{"formula": "orthorhombic Ga7N3As3Sb", "sg": "No. 44", "xc": "r²SCAN", "longest center-to-vertex distance in the As coordination polyhedron [angstrom]": 2.393}
{"formula": "monoclinic HfTiS3Se", "sg": "No. 8", "case": "shear strain of +5.4% between the [001] and [010] directions", "xc": "PET-MAD-S 1.6+D3(BJ) (machine-learned potential)", "strain energy [meV atom⁻¹]": 10.03, "τ [GPa]": 2.841}
{"formula": "triclinic C2H6N10O2", "sg": "No. 2", "case": "P = 1.5 GPa", "xc": "HLE16", "remark": "doubtful", "reciprocal of the direction-averaged inverse hole effective mass [m₀]": 6.305}
{"formula": "orthorhombic Al3BP3Sb", "sg": "No. 38", "xc": "r²SCAN", "mean atomic volume [Å3/atom]": 20.0}
{"formula": "Sr8SnPbO12", "sg": "R-3", "case": "+1% uniaxial strain along [11-20]", "xc": "r²SCAN", "computed energy gap [eV]": 2.80}
{"formula": "hunchunite (Au2Pb)", "case": "biaxial ε∥ = -1%, (001) plane", "experiment": "unstrained Au2Pb (Fd-3m): volume 20.75 Å³/atom (diffraction)", "xc": "GGA-PBEsol", "mean atomic volume [Å3/atom]": 20.8}
{"formula": "RuPb2", "sg": "P4/mmm", "xc": "GGA-PBEsol", "frequency of the lowest Γ-point optical mode (negative values denote imaginary frequencies) [1/cm]": 54.38}
{"formula": "tetragonal LaCuSb2O7Cl", "sg": "No. 123", "case": "P = 3 GPa", "xc": "GGA-PBEsol", "mean atomic volume [Å3/atom]": 14.5}
{"formula": "orthorhombic Zr3Nb2Pt", "sg": "No. 65", "xc": "SevenNet-l3i5 (machine-learned potential)", "mean atomic volume [Å3/atom]": 20.0}
{"formula": "monoclinic C5H4F2OS2", "sg": "No. 15", "xc": "HSE06+D3(BJ)", "mean atomic volume [Å3/atom]": 13.2}
{"formula": "wadsleyite (Mg2SiO4)", "sg": "No. 74", "case": "P = 20 GPa", "experiment": "Mg2SiO4 (Imma) at ambient pressure: volume 9.61 Å³/atom (diffraction)", "xc": "CHGNet 0.3.0+D3(BJ) (machine-learned potential)", "mean atomic volume [Å3/atom]": 8.6}
{"formula": "monoclinic Au3Ag6In2", "sg": "No. 12", "xc": "r²SCAN", "bulk modulus B0 [GPa]": 107}
{"formula": "IrYF6", "sg": "R-3", "xc": "r²SCAN", "remark": "doubtful: it relaxed to a cell whose proportions differ from the given one's by over 8%", "CBM effective mass [m₀]": 1.64}
{"formula": "orthorhombic K2PdS2", "sg": "No. 55", "xc": "r²SCAN", "bulk modulus B0 [GPa]": 37}
{"formula": "monoclinic AuZnI3", "sg": "No. 12", "xc": "rev-vdW-DF2", "remark": "doubtful: the cell's symmetry or starting geometry may have kept it from a lower structure", "formation energy per atom [eV atom⁻¹]": -0.42}
{"formula": "NbSnS2Se2", "sg": "P-3m1", "case": "+1% biaxial strain in the (0001) plane, other dimensions held", "xc": "HSE06+D3(BJ)", "mean density of states in a window of roughly ±0.2 eV centred on EF [states/eV per atom]": 0.290}